Calculated properties

We ran WC on a (100) slab of CuZrSiAs (space group P4/nmm, no. 129) (5.5 Å thin film) and found that its calculated bandgap is 0.00 eV.
We ran PBE+D3(BJ) on a sheet of Bi2Sb4Se6Te3 (space group C2/m) (1 layer) and found that its E_vac − E_VBM is 5.44 eV.
We ran r²SCAN on a (010) slab of HfZr2N3 (hafnium zirconium nitride) (space group C2/m, no. 12) (9.6 Å thin film) and found that its WF is 2.95 eV.
When Hf5TaCN5 (space group P3m1, no. 156) is calculated with r²SCAN, the cell length a is 3.209 angstrom and the c is 15.57 angstrom.
We ran r²SCAN+D3(BJ) on a neutral vacant phosphorus site (next to 1 Al, 1 Ga and 2 In) in InGaAlP3 (indium gallium aluminum phosphide) (space group Cm, no. 8) (36-atom supercell) (remark: doubtful: the moment doesn't fit the electron count, so bands are partly filled on this k-mesh) and found that its calculated maximum bandgap in the neighbourhood of the Fermi energy is 0.613 eV and its calculated energy gap between occupied and unoccupied states is 0.000 eV.
We ran PBEsol on the (001) surface of Ta2NbSi6 (space group C222) (13.1 Å film) and found that its surface formation energy is 2.65 J/m².
When a (010) slab of AlIn4P3Sb2 (space group R3m, no. 160) (8.6 Å thin film) is calculated with r²SCAN+D4, the E_vac − E_VBM is 5.20 eV.
We ran PET-OMat-S (machine-learned potential) on K substituting for Sr in Sr2TiNbO6 (space group I4/m) (1 in 6) and found that its ΔE_sub is 1.53 eV.
When In3AlO6 (indium aluminum oxide) (space group Cm, no. 8) is calculated with PBE (remark: doubtful), the hole eff. mass (directional harmonic avg.) is 2.027 m₀.
We ran rev-vdW-DF2 on a neutral Pt-on-S antisite (site 2 of 4) in Pt4S4Se3Te (space group P1) (24-atom cell) and found that its average outward displacement of the defect's nearest neighbors is -0.007 angstrom and its maximum change in position of a host atom is 0.140 angstrom.
We ran WC on a (110) slab of Li2CuGe (lithium copper germanide) (space group F-43m, no. 216) (8.5 Å thin film) and found that its WF is 4.03 eV.
When a (100) slab of Mg-Pd-Zn compound Mg4PdZn (space group C2/m, no. 12) (15.1 Å thin film) is calculated with PET-OMat-S (machine-learned potential), the surface formation energy is 0.66 J/m².
When a neutral vacant tellurium site (site 6 of 6) in InBiSb2Te6 (space group Imm2, no. 44) (30-atom supercell) is calculated with PBE, the average outward displacement of the defect's nearest neighbors is 0.056 angstrom and the maximum change in position of a host atom is 0.224 angstrom.
As measured, C (P63/mmc) has a volume of 8.82 Å³/atom (diffraction). We ran rev-vdW-DF2 on graphite (C) (space group P6_3/mmc, no. 194) and found that its average volume per atom is 8.7 A^3/atom.
Measurements on GaCl2 (Pnna) find a formation enthalpy of -168.2 kcal/mol for Ga2Cl4. When GaCl2 (gallium chloride) (space group Pnna, no. 52) is calculated with PET-OMat-S (machine-learned potential), the E_form is -1.21 eV per atom.
When La4Zr3O12 (space group R-3) is calculated with r²SCAN, the calculated bandgap is 4.50 eV.
When a (11-20) slab of ScInAlN3 (scandium indium aluminum nitride) (space group P3m1, no. 156) (7.8 Å thin film) is calculated with PET-MAD-S 1.6 (machine-learned potential), the surface formation energy is 2.41 J/m².
We ran WC on a (001) slab of B20 MnSi (6.7 Å thin film) and found that its magnetic moment is 0.86 μB per atom.
When Sr2ScVO6 (strontium scandium vanadium oxide) (space group I4/m, no. 87) is calculated with PBE (remark: doubtful), the hole eff. mass (directional harmonic avg.) is 1.740 m₀.
We ran PET-MAD-S 1.6 (machine-learned potential) on a (11-20) slab of InGaSb2 (indium gallium antimonide) (space group P3m1, no. 156) (6.7 Å thin film) and found that its surface formation energy is 0.45 J/m².
We ran PBEsol on a (0001) film of Ag (about 10 Å thick, with In for the outermost Ag) and found that its average nearest-neighbor distance ⟨dNN⟩ is 2.865 angstrom, its vertical distance between the top and bottom atoms is 7.481 angstrom and its separation between a replacement atom and the closest atom in the rest of the thin film is 3.040 angstrom.
When SiGe (space group R-3m, no. 166) is calculated with r²SCAN (remark: doubtful: it includes the strain energy of another functional's geometry), the E_form is 0.02 eV per atom.
We ran LDA on sulfur-site antimony in Mg3SSe2 (space group P3m1, no. 156) (1/4 substitution) and found that its net spin magnetic moment per cell is 1 Bohr magnetons and its highest spin magnetic moment among all atomic sites is 0.702 Bohr magnetons.
When Ga2Al2P3As (space group Amm2, no. 38) is calculated with PBEsol, the E_form is -0.45 eV per atom.